compound; symmetry; functional; remark; volume [Å³ per atom]; observed
CsGdHgSe3; Cmcm; r2SCANh; -; 32.3; volume = 31.44 Å³/atom (153 K, diffraction)
Ni3S4; Fd-3m; revTPSS; -; 14.7; volume = 15.10 Å³/atom (diffraction)
LiSn2As2; R-3m; BLYP; -; 26.8; -
C15 NbCo2; Fd-3m; B3LYP; -; 14.0; volume = 12.95 Å³/atom (diffraction)
PbCrO4; P21/c; r2SCAN+D3; D3 may have made this false; 14.4; volume = 14.67 Å³/atom (diffraction)
SnGeS3; P21/c; RPBE; it relaxed far from the starting structure; 35.3; volume = 24.47 Å³/atom (diffraction)
klockmannite CuSe; -; r2SCAN0; -; 19.9; volume = 19.31 Å³/atom (diffraction)
chalcopyrite CuAlTe2; -; GGA-PBEsol; -; 26.9; -
Y2Mo4O15; P21/c; vdW-DF3-opt2; -; 15.8; volume = 15.79 Å³/atom (293 K, diffraction)
rhombohedral SbI3; R-3; B3LYP; it relaxed far from the starting structure; 85.9; volume = 42.20 Å³/atom (diffraction)
trigonal Te; -; r2SCANh; -; 37.4; volume = 33.94 Å³/atom (diffraction)
BiMnO3; C2/c; revPBE+D3; -; 12.2; -
rhombohedral BiI3; -; GGA-PBE; -; 51.8; volume = 42.23 Å³/atom (diffraction)
inverse spinel NiFe2O4; Imma; GGA-PBEsol; -; 9.9; -
zircon-type LuVO4; I41/amd; vdW-DF-cx; -; 12.8; volume = 12.80 Å³/atom (298 K, diffraction)
tetragonal TlInTe2; -; r2SCAN+D4; -; 33.7; volume = 32.28 Å³/atom (diffraction)
C15 ZrCo2; Fd-3m; GGA-PBE; -; 13.7; volume = 13.89 Å³/atom (diffraction)
antifluorite Be2B; Fm-3m; RPBE; -; 8.1; volume = 8.49 Å³/atom (diffraction)
theta-CuAl2; I4/mcm; SCAN; -; 14.2; volume = 14.96 Å³/atom (diffraction)
sylvite (KCl); -; SCAN; -; 30.5; volume = 30.94 Å³/atom (diffraction)
Li2Pt3B; P4332; PBE0; -; 13.0; volume = 12.84 Å³/atom (diffraction)
dysprosium gallium garnet (Dy3Ga5O12); -; HSE06+D3; -; 11.3; volume = 11.65 Å³/atom (300 K, diffraction)
defect chalcopyrite HgGa2S4; I-4; B3LYP; -; 24.4; volume = 22.21 Å³/atom (diffraction)
Pd(IO3)2; Pbca; SCAN; -; 14.9; volume = 14.76 Å³/atom (293 K, diffraction)